| compound | space group | observed | functional | bulk modulus [GPa] |
|---|---|---|---|---|
| Ba2GeTe2Se2 | P21/m, #11 | - | r²SCAN+rVV10 | 30 |
| NdTh2N3 | Fddd, #70 | - | r2SCAN | 170 |
| In17TcSe27 | P1, #1 | - | r²SCAN+rVV10 | 31 |
| La6Rh3Ir | P21/m | - | r²SCAN+rVV10 | 60 |
| Pt5AgSi | P4/mmm | - | PBEsol | 231 |
| TlP5 | Pmc21, #26 | - | r2SCAN | 24 |
| BaCu10P4 | C2/m, #12 | - | PBEsol | 118 |
| Ni2SbTe | P-6m2, #187 | - | r2SCAN | 114 |
| KPt2In3 | C2/m, #12 | - | r2SCAN | 70 |
| SrPd3O4 | Pm-3n, #223 | - | r2SCAN | 174 |
| Na2Ti6O13 | C2/m, #12 | - | r2SCAN | 129 |
| Ti2ON | P4/mmm, #123 | - | r2SCAN | 255 |
| Ba2Pd12Bi7 | P-3 | - | r²SCAN+rVV10 | 93 |
| monoclinic Ga2S3 | - | bulk modulus 47 GPa (powder, high-pressure X-ray diffraction) | r²SCAN+rVV10 | 43 |
| MgV5O10 | P1 | - | r²SCAN+U+rVV10 | 154 |
| MnNi7 | Fm-3m | - | r²SCAN+rVV10 | 212 |